[LDA] w-boron nitride(11-20) slab (P63mc), 6.4 Å film (remark: doubtful: it includes the strain energy of another functional's geometry): surface energy σ = 2.83 J/m2
[rev-vdW-DF2] TaMoS2Se2 (P-6m2), I substituting for Se, 1 in 8: substitution energy = 0.59 eV
[PBE0@PBE] rock-salt magnesium oxide(001) slab, 6.3 Å film: calculated energy gap = 5.77 eV; vs expt.: bulk MgO (Fm-3m): band gap = 7.8 eV
[SevenNet-l3i5 (machine-learned potential)] Ag4Al3GaO8 (R-3m): bulk modulus B = 152 GPa
[HSEsol] CrBr3, sheet: total magnetic moment per atom = 0.75 μB per atom
[PBE] OSTi2 (Imm2): calculated energy gap = 0.00 eV
[PBEsol] InLiO (Cmmm), magnesium substitutional on indium (MgIn), under -0.8% of biaxial strain in the (110) plane (on the ordered crystal's own axes), 1 in 8: electronic density of states near the Fermi level (within about 0.4 eV) = 0.169 states/eV per atom
[r2SCAN+D3(BJ)] As5PSi6, 2D sheet (remark: doubtful): ionization potential (IP) = 5.64 eV